First-principles data

In4BiSb2Se [I-42m], +1% biaxial strain in the (100) plane
functional: PET-OMAD-S (machine-learned potential)
lowest optical phonon at the zone centre (negative if imaginary): 39.63 cm⁻¹

V3S2 [I4/mmm], at 1.5 GPa
functional: HSE12s
computed band gap: 0.00 eV

Cs2SiCl5I [I4mm]
functional: N12
computed band gap: 2.60 eV

BaCaGe4O10 [P1]
functional: r2SCAN+D3(BJ)
remark: doubtful: it includes the strain energy of another functional's geometry
formation energy: -2.27 eV/atom

CaBi2O4 [R-3m], on the lattice of SrBi2O4
functional: hybrid DFT (HSE06)
computed band gap: 3.33 eV

CsRb3Fe2O4 [Amm2]
functional: hybrid DFT (HSE06)
largest spin moment on one atom: 2.987 μB

Cd2SiGePAs3 [P1]
functional: DFT (PBEsol)
remark: without LO-TO splitting
highest zone-center phonon frequency: 436 cm-1

MgPtSi [F-43m]
functional: DFT (r2SCAN)
lowest optical phonon at the zone centre (negative if imaginary): 199.2 cm⁻¹

Na2ScO6Br [R-3], on the lattice of Na2ScO6I
functional: SOGGA
remark: without LO-TO splitting
highest zone-center phonon frequency: 665 cm-1

Mg2PtAg [P4/mmm]
functional: PET-MAD-S 1.6 (machine-learned potential)
bulk modulus: 79 GPa

Co2RhAl3 [Cmmm], on the lattice of Ru2RhAl3
functional: DFT (PBEsol)
remark: without LO-TO splitting
highest zone-center phonon frequency: 323 cm-1

Pt3Au2 [P-3m1]
functional: hybrid DFT (HSE06)
lowest optical phonon at the zone centre (negative if imaginary): 24.68 cm⁻¹

Mn2OsSn [F-43m], on the lattice of Mn2FeSn
functional: DFT-LDA
net magnetic moment: 0.52 μB/atom

BiAsSeTe2 [P2/m]
functional: r2SCAN0
computed band gap: 1.32 eV

Cd4MnSeTe4 [R3m]
functional: PET-OMat-S (machine-learned potential)
remark: not the ground state; without LO-TO splitting
highest zone-center phonon frequency: 190 cm-1

In2Al2N3Sb [Pm], +1.5% biaxial strain in the (100) plane
functional: DFT (r2SCAN)
volume: 17.0 Å³/atom

H3BOF4 [P-1], at 1.5 GPa
functional: r2SCAN+D3(BJ)
computed smallest direct gap: 9.078 eV

GaNbO4 [F-43m]
functional: DFT (PBEsol)
remark: without LO-TO splitting
highest zone-center phonon frequency: 1015 cm-1

Cu2GeTe3 [Imm2], +2% biaxial strain in the (010) plane, other dimensions held
functional: DFT (r2SCAN)
remark: without LO-TO splitting
highest zone-center phonon frequency: 210 cm-1

YGaAl2N4 [Pmm2], +3.6% uniaxial strain along [010], other dimensions held
functional: DFT (PBEsol)
computed band gap: 1.96 eV

Mg3CdZn2Se6 [P1]
functional: DFT (PBEsol)
volume: 25.1 Å³/atom

Ti4CuZn [P4/mmm]
functional: DFT (r2SCAN)
formation energy: -0.16 eV/atom

YLuPSbO8 [I-4m2]
functional: DFT (PBEsol)
computed smallest direct gap: 2.835 eV

Ba2Y2LiAg3 [I4mm], -0.5% uniaxial strain along [001]
functional: LAK
density of states within about 0.2 eV of the Fermi level: 0.874 states/eV per atom

Li4NI [R-3m]
functional: hybrid DFT (HSE06)
density: 3.032 g/cm³
mean distance to the nearest neighbour: 2.151 Å
lattice constant a: 3.839 Å
lattice constant c: 21.71 Å
mean distance from the I site to its 6 nearest neighbours: 2.815 Å

reidite (ZrSiO4) [I41/a]
functional: PET-OMat-S (machine-learned potential)
volume: 10.1 Å³/atom
observed: volume 10.09 Å³/atom (diffraction)

LaMnAs [P4/nmm]
functional: LDA (VWN)
net magnetic moment: 0.39 μB/atom

La2S2Se [Immm]
functional: r2SCAN+D4+SOC
volume: 33.1 Å³/atom

Cu2GaAlO4 [P-3m1], at 12 GPa
functional: r2SCAN+D4
computed smallest direct gap: 2.730 eV

Li2In2TeSe3 [C2]
functional: SCAN+rVV10
remark: doubtful: it includes the strain energy of another functional's geometry
formation energy: -0.92 eV/atom

Mg2ZrN2 [P-3m1], -3% uniaxial strain along [0001], other dimensions held
functional: DFT (r2SCAN)
density of states within about 0.2 eV of the Fermi level: 0.222 states/eV per atom
energy relative to the unstrained cell: 9.295 meV/atom
uniaxial stress, positive in tension: -7.428 GPa

LaPd2Al3 [P6/mmm]
functional: DFT (r2SCAN)
formation energy: -0.89 eV/atom